DFT results

AgCo2Sn (space group Pmm2)
functional: MACE-MPA-0 (machine-learned potential)
remark: without LO-TO splitting
ω_max(Γ): 215 cm⁻¹

ordered Si0.5Ge0.5 (space group P-3m1)
functional: r²SCAN
remark: without LO-TO splitting
ω_max(Γ): 482 cm⁻¹
measured: Si0.5Ge0.5 (diamond-type random alloy, Fd-3m): highest zone-centre phonon = 490 cm⁻¹ (film, 300 K, Raman scattering)

BaPbHf2O6 (space group Pmm2), +1.6% [001] uniaxial strain
functional: PBEsol
longest Ba bond length in the first coordination shell: 3.091 Å
mean transverse normal strain: -0.378 %

SnGe7 (space group P3m1)
functional: GFN1-xTB (tight binding)
volume: 25 Å³/atom

Ta3Si5 (space group Pmmm)
functional: PBEsol
formation enthalpy: -0.3 eV/atom

ordered W0.5Mo0.5S1.5Se0.5, ultrathin sheet
functional: LDA
remark: doubtful: it includes the strain energy of another functional's geometry
formation enthalpy: -0.9 eV/atom

TiMo (space group Cmmm), uniaxial ε_[010] = +1%, ε_⊥ = 0
functional: PW91+SOC
calculated E_gap: 0.0 eV

MgZrTiO5 (space group Amm2), +3% shear strain between [100] and [010]
functional: PBEsol
hole eff. mass (directional harmonic avg.): 3.179 m0
strain energy E_s: 2.666 meV per atom
shear stress τ: 2.300 GPa

SnMoSe3Te (space group P3m1)
functional: optB88-vdW
near-Fermi-level density of states (DOS, window half-width ≈ 0.2 eV): 0.325 states/eV per atom

Mg5HgS3Te3 (space group P3m1)
functional: LDA
volume: 28 Å³/atom

BaYAgCuO5 (space group P4mm), (001) plane strained biaxially by -1%
functional: PBE
near-E_F spin polarization: -10.80 %
largest on-site spin moment: 0.158 Bohr magnetons
strain energy E_s: 2.458 meV per atom
mean in-plane stress (negative in compression): -2.555 GPa

Ga4NPAs2 (space group I-4)
functional: GFN1-xTB (tight binding)
volume: 20 Å³/atom